With r2SCAN, we obtain for ScTi8O6 (space group No. 13) a shear modulus of 115 GPa and a Young's modulus of 284 GPa.
With r2SCAN, we obtain for RhBi (space group No. 129) a bulk modulus of 26 GPa.
With r2SCAN+rVV10, we obtain for chalcopyrite AgInTe2 a formation energy of -0.33 eV/atom. Experiment gives it a formation enthalpy of -115 kJ/mol (at 298 K, by electromotive force measurements).
With r2SCAN, we obtain for the (10-12) surface of Ta2Co3Al (space group P63/mmc) a surface energy of 2.80 J/m2.
With r2SCAN, we obtain for Ti16Ni31Pt16 (space group No. 6) (ISPIN = 1) a formation energy of -0.65 eV/atom.
With r2SCAN+rVV10, we obtain for CoSc2SbI2 (space group P3m1) (no spin) a volume of 27.6 Å³/atom.
Calculations on NaFe6Co8Sb2 (space group No. 123) with r2SCAN yield a volume of 14.2 Å³/atom.
Calculations on CaHf(BO3)2 (space group No. 148) with r2SCAN yield a volume of 11.2 Å³/atom.
Calculations on Fe10Pd17Al3 (space group Cmm2) with r2SCAN yield a volume of 14.0 Å³/atom.
With r2SCAN+rVV10, we obtain for BaAgScTe3 (space group No. 63) a formation energy of -1.35 eV/atom.
Calculations on Cd3BeO4 (space group Pmn21) with HSE06 yield a volume of 13.2 Å³/atom.
Calculations on As23Te2S24Br23 (space group No. 1) with HSE06+D3 yield a formation energy of -0.27 eV/atom.
With r2SCAN, we obtain for BaAl2O(BO3)2 (space group No. 11) a net magnetic moment of 0.00 μB/atom.
Calculations on InNHF (space group No. 31) with HSE06+D3 yield a volume of 11.0 Å³/atom.
Calculations on TaPO5 (space group P-4m2) with r2SCAN yield a volume of 14.0 Å³/atom. As measured, TaPO5 (P21/c) has a volume of 14.08 Å³/atom (diffraction).
Calculations on TiW2B4 (space group No. 71) (rich: B) with r2SCAN yield a surface energy of the lowest termination of the easiest face at the B-rich limit of 2.54 J/m² and a work function of the lowest termination of the easiest face at the B-rich limit of 4.61 eV.